Calculated properties

As measured, CoCr2O4 (Fd-3m) has a band gap of 2.5 eV (single crystal, 10 K, optical conductivity onset from reflectivity). With optB88-vdW, we obtain for spinel CoCr2O4 [Fd-3m] a theoretical Eg of 0.53 eV.